Cd1 Mg1 O4 Zn2 [P3m1, No. 156]
functional: SevenNet-l3i5 (machine-learned potential)
Voigt–Reuss–Hill shear modulus: 34.43 GPa
Young's modulus (Voigt–Reuss–Hill average): 93.85 GPa
c11: 157.5 GPa
c12: 89.82 GPa
c13: 86.42 GPa
c33: 189.7 GPa

ordered W0.25Mo0.75S2 [Imm2, No. 44], biaxially strained by +2.4% in the (010) plane
functional: GFN1-xTB (tight binding)
remark: doubtful: it relaxed to a cell whose proportions differ from the given one's by over 8%
effective mass of electrons: 0.78 mₑ

ordered Mg0.5Zn0.5O [R3m, No. 160], biaxially strained by +1.5% in the (0001) plane
functional: DFT-PBE
unit-cell edge length a: 3.320 Å
cell length c: 15.75 Å
density ρ: 4.034 g/cm3
avg. NN distance rNN: 2.001 Å
shortest center-to-vertex distance in the O coordination polyhedron: 1.998 Å
maximum first-shell bond length around oxygen: 2.027 Å

As2 Ga2 In1 P1 [Imm2, No. 44], biaxially strained by -3% in the (001) plane
functional: DFT-PBE
harmonic average of the effective mass of holes over crystal directions: 0.094 mₑ

Al2 Bi1 La1 O6 [P4/mmm, No. 123]
functional: MACE-MPA-0 (machine-learned potential)
V/N: 11 Å3/atom

Al2 As1 B4 N5 [Amm2, No. 38]
functional: PBE+D3(BJ)
effective mass of electrons: 0.40 mₑ

Ba2OTe [R-3m], +0.75% biaxial strain in the (11-20) plane
functional: DFT-PBE
remark: without LO-TO splitting
ω_max(Γ): 212 cm-1

ordered Ca0.5Sr0.5Hg [Fm-3m, No. 225]
functional: DFT-r2SCAN
D(E) averaged from about 0.2 eV below to about 0.2 eV above EF: 0.582 states/eV per atom
average Fermi velocity: 7.354 10⁵ m/s

MgCdSSe [P3m1], -1.6% biaxial strain in the (10-10) plane
functional: DFT-PBE
elastic strain energy: 3.024 meV atom⁻¹
mean in-plane stress σ∥ (positive = tensile): -1.151 GPa

O5 Si1 W1 [Pm, No. 6]
functional: GW (G0W0@PBE)
calculated Eg^dir: 4.380 eV

Al3 In1 O8 Zn2 [R-3m, No. 166]
functional: DFT-PBEsol
unit-cell edge length a: 5.798 Å
cell length c: 14.82 Å
density ρ: 5.246 g/cm3
avg. NN distance rNN: 1.948 Å

HfMoN2 [P-6m2]
functional: PET-MAD-S 1.6 (machine-learned potential)
E_f: -1.1 eV per atom

HfTaN [Pm], Pm order with 42% unlike pairs
functional: LAK
remark: doubtful: it includes the strain energy of another functional's geometry
energy per atom referenced to the Pm-ordered phase with 50% unlike pairs: 4.854 meV atom⁻¹

Be3 Hg1 S2 Se2 [P3m1, No. 156]
functional: DFT-PBEsol
static dielectric constant κ: 10

cubic double perovskite Ba2YNbO6, uniaxial strain ∥ [111]: +1.5%
functional: DFT-PBE
V/N: 15 Å3/atom
experiment: unstrained Ba2YNbO6 (Fm-3m): volume 14.99 Å³/atom (diffraction)

CsY2CAs [P4mm], +1% biaxial strain in the (001) plane
functional: DFT-PBE
elastic strain energy: 1.720 meV atom⁻¹
mean in-plane stress σ∥ (positive = tensile): 0.924 GPa